{"compound": "Na2Ag2SeTe", "space_group": "P4mm", "method": "PBE", "remark": "doubtful: it includes the strain energy of another functional's geometry", "ΔH_f [eV/atom]": -0.56}
{"compound": "A15 PdV3", "method": "PBE", "mean atomic volume [Å³/atom]": 13.9, "lab value": "volume = 13.96 Å³/atom (diffraction)"}
{"compound": "ordered Sn0.25Si0.25Ge0.5", "space_group": "P3m1", "system": "under biaxial strain of +2% in the (0001) plane, other dimensions fixed", "method": "PBE", "mean nearest-neighbor separation [Å]": 2.560, "distance from silicon to the closest atom in its first coordination shell [Å]": 2.559, "longest Si bond length in the first coordination shell [Å]": 2.651}
{"compound": "silver arsenide Ag3As", "space_group": "Pmm2", "system": "ε_biax = +1% in the (001) plane", "method": "SCAN", "computed VBM–CBM gap [eV]": 0.00}
{"compound": "AlAs2Ga2Sb", "space_group": "P3m1", "system": "uniaxially strained by -3% along [11-20], zero transverse strain", "method": "PBE", "energy difference ΔE with respect to the unstrained lattice [meV atom⁻¹]": 7.564, "uniaxial stress (tension positive) [GPa]": -3.294}
{"compound": "ClGaTe", "system": "2D sheet", "method": "PBE", "ionisation energy [eV]": 6.66}
{"compound": "InSSbTe2", "system": "2D sheet", "method": "HSE06@PBE", "remark": "doubtful", "ionisation energy [eV]": 6.17}
{"compound": "Bi4GeSnTe8", "system": "2D sheet", "method": "rSCAN", "computed VBM–CBM gap [eV]": 0.85}